Simulation summary

r²SCAN+rVV10 run on antifluorite K2ReCl6 (Fm-3m) finished: ΔE_f = -1.63 eV per atom [experimental value: formation enthalpy -1333 kJ/mol, or -1.535 eV/atom (solution thermochemistry)]
r²SCAN run on ZrZn11 (Pm-3m) finished: mass density = 7.55 g/cc, ΔE vs. competing phases = -3 meV atom⁻¹, E_coh = 1.98 eV per atom, DOS at the Fermi level = 0.17 per eV per atom
r²SCAN run on hexagonal Ca2Mg7Al3P9 (P63) finished: bulk modulus B = 62 GPa
r²SCAN run on rhombohedral Mn2Ga6P (R-3m) finished: maximum on-site magnetic moment = 1.69 μB, J_s = 0.00 T, modulus of the electron spin polarization P(E_F) = 0.00 %, energy of the lowest non-ferromagnetic order relative to the ferromagnetic state = -127 meV per magnetic atom
HSE run on tetragonal ZrOS (P4/nmm) finished: calculated E_g^dir = 1.66 eV
r²SCAN+rVV10 run on monoclinic TiSeF8 (P21/c) finished: ΔE_f = -2.77 eV per atom
r²SCAN+U run on titanite-type MnSi2O5 finished: magnetization M = 0.00 μ_B/atom
r²SCAN run on orthorhombic Ca3AsP (Ibca) finished: shear modulus = 18 GPa, Young's modulus (Y) = 47 GPa
r²SCAN+DMFT at 600 K, paramagnetic run on MgNbO3 (R3c), double counting: following, bands: r2scan, kelvin: 600 finished: PM-state E_gap (DMFT) = 0.0 eV
r²SCAN+rVV10 run on AlHTe (P21) finished: mass density = 4.09 g/cc, ΔE vs. competing phases = 28 meV atom⁻¹, E_coh = 3.16 eV per atom
HSE run on CaPdF4 (I4/mcm) finished: calculated E_g^dir = 3.49 eV, mass density = 4.51 g/cc, ΔE vs. competing phases = -9 meV atom⁻¹ [experimental value: density 4.58 g/cm³ (KBrF4 type, X-ray)]
r²SCAN+rVV10 run on triclinic Si5B24 (P1) finished: mass density = 2.35 g/cc, E_coh = 5.99 eV per atom